DFT results

Task: estimate the GW (G₀W₀@PBE) result for CdI2-type MgI2.
Answer: computed E_gap 5.21 eV

Task: estimate the r²SCAN+D3(BJ)-ATM result for Cd2As3I (C2/c).
Answer: computed E_gap 1.15 eV

Q: What does DFT (PBEsol) give for B2 NiMn (Pm-3m) (on the lattice of NiZn)?
A: The computed E_gap is 0.00 eV.
When unstrained NiMn (L1_0, P4/mmm) is measured, the band gap is 0 eV (a metal, no gap).

Task: estimate the DFT (PBEsol) result for V2CN (P-3m1) (spin-unpolarized).
Answer: computed E_gap 0.00 eV

Task: estimate the BLYP result for Ba2LaNbO6 (barium lanthanum niobium oxide) (C2/m) ((010) biaxial strain, ε = -0.8%).
Answer: computed E_gap 3.17 eV

Q: What does DFT (PBE) give for ordered Ge0.25Si0.75O2 (C2/m)?
A: The computed E_gap is 3.90 eV.

Q: What does DFT (LDA) give for CuYS2 (copper yttrium sulfide) (I-42d)?
A: The computed E_gap is 1.35 eV.

Task: estimate the DFT (PBE) result for the Ni-Cu-Sn compound Ni3Cu3Sn2 (R-3m) (at p = 2.5 GPa).
Answer: computed E_gap 0.00 eV

Task: estimate the revPBE result for WHfS2Te2 (P-6m2) ((0001) biaxial strain, ε = -2%).
Answer: computed E_gap 0.00 eV

Task: estimate the GW (G₀W₀@PBE) result for ordered Ba0.5Sr0.5HfO3 (R3m).
Answer: computed E_gap 5.21 eV

Task: estimate the PBEsol0 result for Sc2Ge2Te5 (P-3m1) (under uniaxial strain of +1% in the [1-100] direction, other dimensions fixed).
Answer: computed E_gap 1.68 eV

Q: What does r²SCAN+rVV10 give for VSnS4 (P3m1) (+1% biaxial strain in the (0001) plane)?
A: The computed E_gap is 0.00 eV.

Task: estimate the DFT (PBEsol) result for the Pt-Ir-Al compound Pt3IrAl4 (R3) (under uniaxial strain of +2% in the [0001] direction, other dimensions fixed).
Answer: computed E_gap 0.00 eV

Q: What does rev-vdW-DF2 give for Sr2Pb2O3S (Fmm2) (+0.8% biaxial strain in the (001) plane)?
A: The computed E_gap is 0.58 eV.

Q: What does HSEsol give for Cu3SSe2 (P3m1)?
A: The computed E_gap is 0.00 eV.

Task: estimate the HSEsol result for ordered AlP0.5As0.5 (P3m1) (under uniaxial strain of +1.5% in the [11-20] direction, other dimensions fixed).
Answer: computed E_gap 1.85 eV

Q: What does DFT (PBEsol) give for TaNbN2 (P3m1) (+2% uniaxial strain along [11-20])?
A: The computed E_gap is 0.00 eV.

Q: What does optB88-vdW give for SnPbGeSi3N8 (Pm) ((001) biaxial strain, ε = -2%)?
A: The computed E_gap is 1.12 eV.

Task: estimate the optB88-vdW result for CdZn2O3 (cadmium zinc oxide) (P63mc) (uniaxial [0001] strain of +2.4%) (remark: doubtful: the gap is so narrow that the bands may be crossed or inverted).
Answer: computed E_gap 0.13 eV

Q: What does DFT (PBEsol) give for Zr2TiN3 (zirconium titanium nitride) (P-3m1) ((0001) biaxial strain, ε = -1%)?
A: The computed E_gap is 0.00 eV.

Task: estimate the hybrid DFT (HSE06) result for Ga4P3Sb (Amm2).
Answer: computed E_gap 1.02 eV

Q: What does HSE06@PBE give for a nanosheet of AlSb (aluminum antimonide)?
A: The computed E_gap is 1.28 eV.

Task: estimate the DFT (PBE) result for the Cr-Ni-Al compound CrNi6Al (P4/mmm).
Answer: computed E_gap 0.00 eV

Q: What does revPBE+SOC give for alpha-GeTe ((11-20) biaxial strain, ε = +0.8%)?
A: The computed E_gap is 0.26 eV.
Experimentally, unstrained GeTe (R3m) has an optical gap of 0.8 eV (crystalline, approximate absorption edge, probably Burstein-shifted above the true gap).

Task: estimate the PBE0@PBE result for KMgLaTeO6 (F-43m).
Answer: computed E_gap 4.81 eV

Q: What does WC give for CdV2Se4 (cadmium vanadium selenide) (Fd-3m)?
A: The computed E_gap is 0.00 eV.

Q: What does DFT (PBEsol) give for the Pd-Ag compound PdAg (P-6m2) (same cell size and shape as AuAg)?
A: The computed E_gap is 0.00 eV.

Q: What does GFN1-xTB (tight binding) give for TaSi3C4 (P3m1) (uniaxial [11-20] strain of +1.5%)?
A: The computed E_gap is 0.00 eV.

Task: estimate the DFT (LDA) result for Sc4Al3N7 (scandium aluminum nitride) (R-3m) ((0001) biaxial strain, ε = -1.5%).
Answer: computed E_gap 0.37 eV

Q: What does DFT (LDA) give for Au8O3S (P-42m) ((001) biaxial strain, ε = -0.8%)?
A: The computed E_gap is 0.35 eV.

Task: estimate the PBE+D3 result for ψ-Au3In2 (+2% biaxial (0001) strain at constant perpendicular cell length).
Answer: computed E_gap 0.00 eV

Task: estimate the HSE06@PBE result for BN (P-6m2).
Answer: computed E_gap 5.68 eV
Experimentally, BN (P-6m2) has an optical gap of 6.04 eV (deep-UV cryogenic micro-photoluminescence of the exciton).